r2SCAN+rVV10 predicts that AgCuAl2S4 in #121 has a bulk modulus of 84 GPa.

r2SCAN gives CaCu3Mn2Ru2O12 in #201 a bulk modulus of 212 GPa.

r2SCAN gives BaIn2O4 in #62 a bulk modulus of 139 GPa.

r2SCAN gives Y15CrAu16 in Fm-3m a bulk modulus of 93 GPa.

PBEsol predicts that ScMo in P4/nmm has a bulk modulus of 101 GPa.

r2SCAN+rVV10 gives Sc6Pd7Al16 in #225 a bulk modulus of 125 GPa.

r2SCAN+rVV10 predicts that TlPb3Se4 in #65 has a bulk modulus of 51 GPa.

Experimentally, Ni (Fm-3m) has a bulk modulus of 186 GPa. r2SCAN+rVV10 gives nickel (Ni) in #225 a bulk modulus of 227 GPa.

r2SCAN gives Ti3CO3 in #11 a bulk modulus of 167 GPa.

PBEsol gives Zr4TiSiSb2 in #140 a bulk modulus of 131 GPa.

r2SCAN predicts that TlZnF3 in #221 has a bulk modulus of 87 GPa.

r2SCAN+rVV10 predicts that Ba2SiSe4 in P21/m has a bulk modulus of 32 GPa.

r2SCAN+U gives IrV3O9 in #15 a bulk modulus of 47 GPa.

r2SCAN gives Sr24Hf5SnO36 in P-3 a bulk modulus of 97 GPa.

r2SCAN gives Ho3ScO6 in #148 a bulk modulus of 164 GPa.

r2SCAN predicts that MgTa2Ru3 in #164 has a bulk modulus of 236 GPa.

r2SCAN gives Fe2Co3Ga in #164 a bulk modulus of 209 GPa.

r2SCAN gives Hf2Al3C4 in #194 a bulk modulus of 207 GPa.

r2SCAN gives holmium orthoaluminate perovskite a bulk modulus of 216 GPa.

r2SCAN gives SrRh6As4 in #187 a bulk modulus of 179 GPa.

r2SCAN+rVV10 predicts that sodium hexabromorhenate(IV) (Na2ReBr6) in #162 has a bulk modulus of 12 GPa.

r2SCAN predicts that ZrMnSb in #129 has a bulk modulus of 102 GPa.

r2SCAN gives SrCdGe in #62 a bulk modulus of 49 GPa.

Experimentally, LiFeO2 (disordered rock salt, Fm-3m) has a bulk modulus of 152.8 GPa (300 K, synchrotron powder XRD). r2SCAN+U gives gamma-lithium iron dioxide in #141 a bulk modulus of 140 GPa.

r2SCAN+rVV10 gives HfNbN2 in #123 a bulk modulus of 306 GPa.

r2SCAN gives Mn2TiO6 in #162 a bulk modulus of 247 GPa.

r2SCAN predicts that Sr2NiGe3 in Fmmm has a bulk modulus of 61 GPa.

r2SCAN+rVV10 predicts that InSiTe3 in #148 has a bulk modulus of 27 GPa.

r2SCAN gives CoCu3Si8P12 in #1 a bulk modulus of 104 GPa.

r2SCAN gives CoNi2 in Immm a bulk modulus of 223 GPa.

r2SCAN+rVV10 gives TlGaS in #157 a bulk modulus of 37 GPa.

r2SCAN+rVV10 predicts that RhInSb in #216 has a bulk modulus of 118 GPa.